DFT results

PBEsol run on InBiSb4Se6Te3, sheet, +4.8% biaxial strain in its plane finished: electron band mass = 0.15 m_0
r2SCAN run on FeCo2NiSi8 (P4/mmm), at 4 GPa finished: D(E) averaged from about 0.4 eV below to about 0.4 eV above EF = 0.345 states/eV per atom
rev-vdW-DF2 run on ZrSn3S4Se4 (P3m1) finished: cell length a = 3.750 Å, cell parameter along the c axis = 24.11 Å, calculated density = 5.042 g/cc, average nearest-neighbour interatomic distance = 2.650 Å
HSE06+D3(BJ)-ATM run on In2GaAlO6 (P-6m2), -3% uniaxial strain along [11-20] finished: computed minimum direct energy gap = 4.174 eV
PET-MAD-S 1.6 (machine-learned potential) run on ordered HgS0.5Se0.5 (P3m1) finished: VRH shear modulus G = 14.01 GPa, aggregate Young's modulus Y (VRH) = 38.42 GPa, elastic modulus C11 = 68.53 GPa, elastic modulus C12 = 42.59 GPa, elastic modulus C13 = 35.57 GPa, elastic modulus C33 = 83.33 GPa
PBEsol run on NaBa4Bi3O (I4/mcm), +3% uniaxial strain along [001], other dimensions held finished: strain-induced change in total energy = 4.686 meV atom⁻¹, uniaxial tensile stress (negative in compression) = 1.463 GPa
PBEsol run on MgNi2O3 (P-3m1), -3% biaxial strain in the (0001) plane, other dimensions held finished: frequency of the lowest Γ-point optical mode (negative values denote imaginary frequencies) = 179.2 cm⁻¹
PBEsol run on AgAs2 (Pa-3) finished: D(E) averaged from about 0.4 eV below to about 0.4 eV above EF = 0.467 states/eV per atom
PBEsol run on MnRuPtNi9 (P4mm) finished: net magnetization = 0.5 μB/atom
rev-vdW-DF2 run on TiMoN2 (P-6) finished: computed electronic band gap = 0.0 eV
PBEsol run on ordered Ta0.25Nb0.75P (C2), +2% uniaxial strain along [100], other dimensions held finished: average nearest-neighbour interatomic distance = 2.522 Å, shortest P–X distance (X in the first shell) = 2.520 Å, longest P bond length in the first coordination shell = 2.567 Å
rVV10 run on ordered W0.5Mo0.5Te2 (P-6m2) (remark: without LO-TO splitting) finished: highest optical phonon frequency at Γ = 271 cm⁻¹
PBEsol run on NbMo2ReS8, isolated sheet, +1% biaxial strain in its plane finished: average nearest-neighbour interatomic distance = 2.396 Å, geometric thickness (center to center of the outermost atoms) = 3.168 Å, shortest Mo–X distance (X in the first shell) = 2.389 Å, longest Mo bond length in the first coordination shell = 2.410 Å
GFN1-xTB (tight binding) run on beta-Si3N4 (P6_3/m), +2.4% uniaxial strain along [0001] finished: computed minimum direct energy gap = 5.422 eV [observed: unstrained Si3N4 (c (cubic), Fd-3m): band gap = 4.8 eV]
PBEsol run on O3-NaRhO2 (R-3m), -3% biaxial strain in the (0001) plane finished: static dielectric constant κ = 10
HSE06 run on BaO (P4/nmm) finished: computed minimum direct energy gap = 4.781 eV [observed: BaO (NaCl type, Fm-3m): smallest direct gap = 3.98 eV (single crystal, 2 K, direct gap at X point)]
PBEsol run on Pt4Ni4Pd3Si5 (Pm), +1.5% shear strain between [010] and [001] finished: D(E) averaged from about 0.4 eV below to about 0.4 eV above EF = 0.493 states/eV per atom, strain-induced change in total energy = 0.700 meV atom⁻¹, shear stress τ = 1.101 GPa
r2SCAN run on CSi7 (Cm), +1.5% biaxial strain in the (001) plane finished: computed electronic band gap = 0.0 eV
PBE run on Cr5FeSe3Te3 (P3m1), -1.5% biaxial strain in the (0001) plane, other dimensions held finished: net magnetization = 1.5 μB/atom
r2SCAN run on LiNi6In3Sb3 (P-6m2) (remark: doubtful: it includes the strain energy of another functional's geometry) finished: E_form = -0.2 eV/atom
WC run on HfSSe, isolated sheet finished: E_vac − E_CBM = 5.0 eV
rev-vdW-DF2 run on Cu2PI (P-6m2), at 3 GPa finished: D(E) averaged from about 0.4 eV below to about 0.4 eV above EF = 0.369 states/eV per atom
PBE run on HfTlAlBi2 (P-4m2) finished: average volume per atom = 33 Å³ per atom
r2SCAN run on high-temperature BaGeO3 finished: calculated density = 5.018 g/cc, average nearest-neighbour interatomic distance = 1.926 Å, cell length a = 4.619 Å, lattice parameter b = 5.738 Å, cell parameter along the c axis = 12.88 Å, shortest distance between barium and a neighbouring atom = 2.643 Å [observed: BaGeO3 (hexagonal): density = 4.73 g/cm³]
PBE run on InAlPSb (P3m1) finished: calculated density = 4.375 g/cc, average nearest-neighbour interatomic distance = 2.584 Å, cell length a = 4.254 Å, cell parameter along the c axis = 7.134 Å, average nearest-neighbor distance at the 4-coordinate In site = 2.709 Å
rSCAN run on ordered Sn0.25Si0.25Ge0.5 (P3m1) (remark: doubtful: it includes the strain energy of another functional's geometry) finished: E_form = 0.1 eV/atom
PBE run on ordered Zr0.5Hf0.5N (Pmmn) finished: calculated density = 10.38 g/cc, average nearest-neighbour interatomic distance = 2.254 Å, cell length a = 3.223 Å, lattice parameter b = 4.566 Å, cell parameter along the c axis = 6.472 Å, average nearest-neighbor distance at the 6-coordinate Hf site = 2.260 Å
rigid-ion Morse (force field) run on cubic CaTiO3 (Pm-3m), at 8 GPa finished: average volume per atom = 11 Å³ per atom [observed: CaTiO3 (Pnma) at ambient pressure: volume = 11.18 Å³/atom (diffraction)]
MACE-MPA-0 (machine-learned potential) run on GeSi3 (P3m1), +1.6% uniaxial strain along [0001] finished: frequency of the lowest Γ-point optical mode (negative values denote imaginary frequencies) = 116.4 cm⁻¹
MACE-MPA-0 (machine-learned potential) run on FeSi-type RuSi finished: VRH shear modulus G = 115.6 GPa, aggregate Young's modulus Y (VRH) = 289.6 GPa, elastic modulus C11 = 300.4 GPa, elastic modulus C12 = 142.6 GPa, elastic modulus C44 = 149.4 GPa
MACE-MPA-0 (machine-learned potential) run on PtPd2CoSi4 (Pm) finished: VRH shear modulus G = 69.72 GPa, aggregate Young's modulus Y (VRH) = 183.0 GPa
PBEsol run on Sr4ZrTi3O12 (Pmmm), at 6 GPa finished: cell length a = 3.934 Å, lattice parameter b = 5.526 Å, cell parameter along the c axis = 11.06 Å, calculated density = 5.368 g/cc, average nearest-neighbour interatomic distance = 2.083 Å, shortest Ti–X distance (X in the first shell) = 1.907 Å